## Zr₂N₂O [No. 139]
DFT (PBE) results
remark: without LO-TO splitting
highest zone-center phonon frequency: 729 cm-1

## Zr₂MoSnTe₈ [No. 10]
MACE-MPA-0 (machine-learned potential) results
remark: doubtful: it relaxed to a cell whose proportions differ from the given one's by over 8%; without LO-TO splitting
highest zone-center phonon frequency: 173 cm-1

## GeS, free-standing 2D crystal, in-plane ε_xx = ε_yy = -3%
MACE-MPA-0 (machine-learned potential) results
remark: without LO-TO splitting
highest zone-center phonon frequency: 300 cm-1

## dhcp Al [No. 194], shear strain of +0.75% between the [11̄00] and [112̄0] directions
DFT (PBE) results
remark: without LO-TO splitting
highest zone-center phonon frequency: 314 cm-1

## wurtzite GaN [No. 186], -1% uniaxial deformation along [11̄00]
DFT (PBEsol) results
remark: without LO-TO splitting
highest zone-center phonon frequency: 680 cm-1
expt.: unstrained GaN (P63mc): highest zone-centre phonon = 692 cm⁻¹ (300 K, inelastic x-ray scattering)

## Ca₆PBiCl₆ [No. 123]
DFT (PBE) results
remark: without LO-TO splitting
highest zone-center phonon frequency: 313 cm-1

## CSi₂N₄ [No. 11]
GFN1-xTB (tight binding) results
remark: without LO-TO splitting
highest zone-center phonon frequency: 1099 cm-1

## SnF₂Br₂ [No. 65], +2.4% (010) biaxial strain, out-of-plane dimension fixed
rVV10 results
remark: without LO-TO splitting
highest zone-center phonon frequency: 310 cm-1

## ScYN2 [C2/m]
PET-OMat-S (machine-learned potential) results
remark: without LO-TO splitting
highest zone-center phonon frequency: 594 cm-1

## Ba2H3NO6 [P-62m], +2% uniaxial strain along [0001]
DFT (PBEsol) results
remark: without LO-TO splitting
highest zone-center phonon frequency: 3669 cm-1

## delta-TaN [Fm-3m]
PW91 results
remark: without LO-TO splitting
highest zone-center phonon frequency: 376 cm-1

## Cd₂Zn₂S₃Se [No. 156], using the Mg₂Zn₂S₃Se cell parameters
PET-OMat-S (machine-learned potential) results
remark: without LO-TO splitting
highest zone-center phonon frequency: 340 cm-1

## WS₂ [No. 194], +1% uniaxial deformation along [112̄0]
PET-OMAD-S+D3(BJ) (machine-learned potential) results
remark: without LO-TO splitting
highest zone-center phonon frequency: 437 cm-1
expt.: WS2 (P63/mmc): highest zone-centre phonon = 438 cm⁻¹ (at 300 K, by infrared reflectance, on a pressed pellet)

## Sb₂SSeTe, free-standing 2D crystal
DFT (PBE) results
remark: without LO-TO splitting
highest zone-center phonon frequency: 237 cm-1

## IrCo₃Si₄ [No. 146], -1% uniaxial deformation along [0001]
DFT (PBE) results
remark: without LO-TO splitting
highest zone-center phonon frequency: 430 cm-1

## Cs₂PdC₂ [No. 164], under 0.5 GPa pressure
DFT (PBE) results
remark: without LO-TO splitting
highest zone-center phonon frequency: 1822 cm-1
expt.: Cs2PdC2 (P-3m1) at ambient pressure: highest zone-centre phonon = 1841 cm⁻¹ (powder, Raman)